First-principles data

r²SCAN+rVV10 run on trigonal Sn1 Te2 (No. 164) finished: volume = 30.7 Å³ per atom
PET-OMAD-S (machine-learned potential) run on Ti3VC2Sb2 (P3m1) finished: volume = 14.1 Å³ per atom
HSE06 run on NiAu4Cu2 (I4/mmm) finished: volume = 16.0 Å³ per atom
HSE06 run on ZrNi2Sn (P63/mmc) finished: volume = 15.7 Å³ per atom [measured: ZrNi2Sn (Fm-3m): volume = 15.45 Å³/atom (diffraction)]
PET-OMat-S (machine-learned potential) run on tetragonal Er1 Mg4 Sr1 (No. 119) finished: volume = 28.1 Å³ per atom
SOGGA run on tetragonal Ge1 In2 Te1 (No. 122) finished: volume = 31.8 Å³ per atom
r2SCAN run on tetragonal Al1 Hf4 Pd1 (No. 97) finished: volume = 19.8 Å³ per atom
PET-OMat-S (machine-learned potential) run on trigonal Nb1 S2 Ta1 (No. 162) finished: volume = 15.5 Å³ per atom
HSE06 run on cubic Al1 Au1 Li1 Sc1 (No. 216) finished: volume = 16.4 Å³ per atom
HSE06 run on trigonal Ba1 H1 Sb1 Zn1 (No. 156) finished: volume = 23.6 Å³ per atom
r2SCAN run on orthorhombic Al1 Ir1 Ru1 Ta1 (No. 47) finished: volume = 14.8 Å³ per atom
PBEsol run on trigonal Ba1 I1 Lu1 O6 (No. 149) finished: volume = 16.3 Å³ per atom